DFT results

Within WC, Y4Co3Zn [Pmm2] (ε_biax = +1% in the (010) plane) is found to have a magnetic moment of 0.15 μB/atom.
Ca2RuCuO6 [R3] was studied in HLE16, where its magnetic moment equals 0.28 μB/atom.
Fe5Ir [Cmmm] (at 2.5 GPa) was studied in r2SCAN-L, where its magnetic moment equals 2.25 μB/atom.
PuIn2 [Cmmm] was studied in MS1 (remark: not the ground state), where its magnetic moment equals 0.00 μB/atom.
Within HSE06 hybrid DFT, YFe2CoC [P4/mmm] is found to have a magnetic moment of 1.23 μB/atom.
V3Se4 [P-1] was studied in GGA-PBEsol, where its magnetic moment equals 0.00 μB/atom.
Ba2PrRuO6 [P4/mmm] (ordered P4/mmm structure with 67% unlike-atom pairs) was studied in HSE06 hybrid DFT, where its magnetic moment equals 0.30 μB/atom.
PbMnWO6 [P312] (AFM ↑↑↓↓) was studied in LDA+U, where its magnetic moment equals 0.00 μB/atom.
Gd3Ag3Si2Ge [P-62m] was studied in r2SCAN meta-GGA, where its magnetic moment equals 2.35 μB/atom.
Ti3MnS6 [R-3] was studied in rSCAN, where its magnetic moment equals 0.34 μB/atom.
Within vdW-DF-cx, Mo3InO9 [P6mm] is found to have a magnetic moment of 0.03 μB/atom.
Within GGA-PBEsol, CoAgCuAl [Pmmm] (using the PtAgCuAl cell parameters) is found to have a magnetic moment of 0.00 μB/atom.
TiMoReS6 [P3m1] (on the lattice of TiMoReSe6) was studied in DFT-LDA (remark: doubtful), where its magnetic moment equals 0.00 μB/atom.
Within GGA-PBEsol, BaFePtP2 [F222] (-4.5% uniaxial strain along [110], other dimensions held) is found to have a magnetic moment of 0.00 μB/atom.
CoPd3 [Pmmn] (spins parallel) was studied in GGA-PBEsol, where its magnetic moment equals 0.74 μB/atom. Experiment gives CoPd3 (phase not stated) a saturation moment per atom of 0.85 μB (extrapolated to 0 K and infinite field, magnetic induction).
BiTl2FeO6 [P1] (moments aligned in the same direction) was studied in SOGGA, where its magnetic moment equals 0.50 μB/atom.
Within GGA-PBEsol, MnRhNiAl [Pmmm] is found to have a magnetic moment of 1.10 μB/atom.
GaCoF6 [R-3] was studied in r2SCAN+rVV10, where its magnetic moment equals 0.50 μB/atom.
Within GGA-PBEsol, AgMnS2 [P63/mmc] is found to have a magnetic moment of 0.52 μB/atom.
Within r2SCAN meta-GGA, PtCo2Pd [P3m1] (using the FeCo2Pd cell parameters) is found to have a magnetic moment of 1.10 μB/atom.
Ti2Cu3 [I4/mmm] (ε_biax = +1% in the (001) plane) was studied in HSE06 hybrid DFT (remark: doubtful: the k-mesh, or the interpolation on it, may be too coarse), where its magnetic moment equals 0.31 μB/atom.
Within r2SCAN meta-GGA, Nb2Ir3Co3 [P-6m2] (using the Mo2Ir3Co3 cell parameters) is found to have a magnetic moment of 0.36 μB/atom.
TiMnFePt [F-43m] (ε_biax = +0.75% in the (001) plane) was studied in rVV10, where its magnetic moment equals 1.24 μB/atom.
DyInSe2 [R-3m] was studied in GGA-PBEsol, where its magnetic moment equals 1.21 μB/atom.
neptunium(III) bromide [P63/m] (ε_biax = +1.6% in the (0001) plane) was studied in HSE06 hybrid DFT, where its magnetic moment equals 1.00 μB/atom.
MnFe2Si [Fm-3m] was studied in LDA+SOC, where its magnetic moment equals 0.75 μB/atom. As measured, it has a saturation moment per atom of 0.4625 μB (2 K, spontaneous magnetization).
Within v2-sregTM, FeRhCu2 [P4/mmm] is found to have a magnetic moment of 0.95 μB/atom.
Mn5Sn2Si [Cmmm] was studied in HSE06 hybrid DFT, where its magnetic moment equals 1.63 μB/atom.
CrCo2Sn [Fm-3m] (using the CrRh2Sn cell parameters) was studied in HLE17, where its magnetic moment equals 1.57 μB/atom.
Within v2-sregTM, TiCr2NbO8 [C222] is found to have a magnetic moment of 0.42 μB/atom.
Within r2SCAN+rVV10, Pt2VMo2Se10 [P-3m1] is found to have a magnetic moment of 0.08 μB/atom.
MnGe2 [C2/m] was studied in HSE06 hybrid DFT, where its magnetic moment equals 0.33 μB/atom.